compound, symmetry, system, observed, method, result
ordered Hg0.75Zn0.25Te(001), I-42m, -, -, r2SCAN+rVV10, γ_surf 0.3 J/m^2
CaSeO4 (calcium selenate), I4_1/a, -, density = 3.93 g/cm³ (tetragonal), DFT (r2SCAN), density 4.09 g/cm³; formation energy ΔE_cp relative to the most competing phases -111 meV per atom; cohesive energy per atom 4.48 eV atom⁻¹
SnSi2S6, Ibam, spin polarisation off, -, r2SCAN+rVV10, enthalpy of formation -0.6 eV atom⁻¹
Al2W3N6(11-22), P6_322, -, -, DFT (r2SCAN), γ_surf 3.0 J/m^2
MnTiO3, R3c, -, -, r2SCAN+U, shear elastic modulus 75 GPa; Young's modulus E 197 GPa
Ti2V2C7S8, P3, "double counting: fixed, bands: r2scan, kelvin: 600", -, r2SCAN+DMFT at 600 K with a fixed double counting, "magnetic-ion character at the poorer band edge in DMFT, set to 0 if gapless or if a wide band determines the gap 0.00 %"
cubic SrVO3, Pm-3m, -, -, r2SCAN+DMFT on the frontier bands at 600 K, instantaneous local magnetic moment along one axis from DMFT on the frontier bands 1.01 μ_B
Na3PbTi2(CN2)6(11-20), P-31m, -, -, DFT (r2SCAN), ionisation energy 4.2 eV
Ge2TcO6, P-31m, -, -, DFT (r2SCAN), net spin moment 0.0 Bohr magnetons per atom
Ag2S, Cmcm, -, Ag2S (P21/c): volume = 18.95 Å³/atom (diffraction), DFT (r2SCAN), volume per atom 20 Å^3/atom
CuFeO(AsO4), Pnnm, -, -, DFT (r2SCAN), shear elastic modulus 36 GPa; Young's modulus E 93 GPa
Li2Fe2Ru2O9, P3c1, (01-12) surface, -, DFT (r2SCAN), γ_surf 1.2 J/m^2
NiTiTe4, P2/c, -, -, r2SCAN+rVV10, net spin moment 0.0 Bohr magnetons per atom
FePtInO5, P2/m, -, -, r2SCAN+U, theoretical lowest direct bandgap 1.01 eV
ordered Sc0.8Al0.2N, Cmc2_1, -, -, DFT (r2SCAN), density 4.09 g/cm³; formation energy ΔE_cp relative to the most competing phases 39 meV per atom; cohesive energy per atom 6.40 eV atom⁻¹
IrBeAl, I4mm, -, -, DFT (r2SCAN), enthalpy of formation -0.7 eV atom⁻¹